Computed values

Calculations on AlBNAs in P3m1, No. 156 with SevenNet-0 (machine-learned potential) yield a bulk modulus B_0 of 141 GPa.
With non-SCC DFTB (tight binding), we obtain for quartz (silica) in P3121, No. 152 ((0001) in-plane biaxial strain of +1.5%) an average volume per atom of 12.7 Å^3/atom. In experiments on unstrained SiO2 (P3221), the volume is 13.03 Å³/atom (diffraction).
With PET-OMAD-S (machine-learned potential), we obtain for Sn2Ge3Se3Te2 in R3m, No. 160 a wavenumber of the lowest-lying optical phonon at the Brillouin zone centre (negative if imaginary) of 37.06 1/cm.
With DFT-r2SCAN, we obtain for HgTe in P3221 (+2.25% biaxial strain in the (0001) plane, other dimensions held) an E_strained − E_unstrained of 2.374 meV/atom and a mean in-plane stress σ_∥ (positive = tensile) of 0.471 GPa.
Calculations on Mg2CdZn2Se5 in Imm2, No. 44 with vdW-DF-C09 yield an average volume per atom of 25.6 Å^3/atom.
Calculations on In5PAs3Sb in R3m, No. 160 with DFT-PBEsol yield a Hill-averaged shear modulus G_H of 24.55 GPa, a modulus of elasticity (Hill average) of 63.95 GPa, a stiffness matrix element C11 of 90.65 GPa, a stiffness matrix element C12 of 38.68 GPa, a stiffness matrix element C13 of 31.64 GPa and a stiffness matrix element C33 of 100.0 GPa.
Calculations on KAg2AsO4 in I-42m, No. 121 with DFT-r2SCAN yield a reciprocal of the direction-averaged inverse hole effective mass of 1.123 m_0.
With revTPSS, we obtain for Ti2Mo2Ge3Si5 in Amm2 (remark: doubtful: it includes the strain energy of another functional's geometry) a heat of formation of -0.51 eV per atom.
With PET-OMat-S (machine-learned potential), we obtain for ordered Ge0.125Si0.875 in P-43m, No. 215 a heat of formation of 0.01 eV per atom.
Calculations on WMoSe3Te in P3m1, No. 156 (under 3 GPa pressure) with PBE+D3(BJ) yield an average volume per atom of 19.8 Å^3/atom.
With SevenNet-0 (machine-learned potential), we obtain for VNbO4 in P21, No. 4 (uniaxial [100] strain of +2%) an average volume per atom of 11.8 Å^3/atom.
Calculations on 4H-tin disulfide in P63mc, No. 186 ((0001) biaxial strain, ε_∥ = +1.6%, ε_⊥ = 0) with DFT-HSE06 yield a theoretical direct band gap of 2.275 eV. Experiment gives unstrained SnS2 (CdI2 type (C6), P-3m1) a smallest direct gap of 2.88 eV (direct transition, optical absorption).
Calculations on germanium in P63/mmc, No. 194 with DFT-PBEsol yield a wavenumber of the lowest-lying optical phonon at the Brillouin zone centre (negative if imaginary) of -37.38 1/cm.
With DFT (LDA), we obtain for CrN in I4/mmm (-0.5% biaxial strain in the (001) plane) (remark: doubtful) a D(E) averaged from about 0.4 eV below to about 0.4 eV above E_F of 0.731 states/eV per atom.
With DFT-r2SCAN, we obtain for Mg3CdZn2O6 in Pm, No. 6 a heat of formation of -2.18 eV per atom.
With optB86b-vdW, we obtain for Ti5SSe5Te4 in P3m1, No. 156 (remark: doubtful: the average over energy may be far from the value at the Fermi level itself, and can even change the other way) a D(E) averaged from about 0.4 eV below to about 0.4 eV above E_F of 0.442 states/eV per atom.
Calculations on Y2Au2MgSn in P3m1, No. 156 with PET-OMat-S (machine-learned potential) yield a wavenumber of the lowest-lying optical phonon at the Brillouin zone centre (negative if imaginary) of 55.77 1/cm.
With DFT-PBE, we obtain for Sn2CGe in R3m, No. 160 an average volume per atom of 22.9 Å^3/atom.
Calculations on Hg2STe in P4/mmm with DFT-PBE yield an average volume per atom of 25.5 Å^3/atom.
With DFT-PBE, we obtain for ordered Ge2.5Sn0.5N4 in I-4, No. 82 a heat of formation of 0.14 eV per atom.
With Stillinger-Weber (force field), we obtain for zinc-blende cadmium sulfide a bulk modulus B_0 of 61 GPa. In experiments on CdS (P63mc), the bulk modulus is 62 GPa.
With DFT-PBEsol, we obtain for Co3Pt3Ni2 in Pmm2, No. 25 a D(E) averaged from about 0.2 eV below to about 0.2 eV above E_F of 1.185 states/eV per atom, a spin polarization ratio near the Fermi energy of -61.75 % and a highest spin moment of any atom of 1.786 Bohr magnetons.
Calculations on NbZr3O8 in P-4m2 (at 1.5 GPa) with DFT-PBEsol (remark: doubtful) yield a D(E) averaged from about 0.4 eV below to about 0.4 eV above E_F of 0.254 states/eV per atom.
With MACE-MPA-0+D3(BJ) (machine-learned potential), we obtain for Ce3SnO8 in C2/m, No. 12 a heat of formation of -3.15 eV per atom.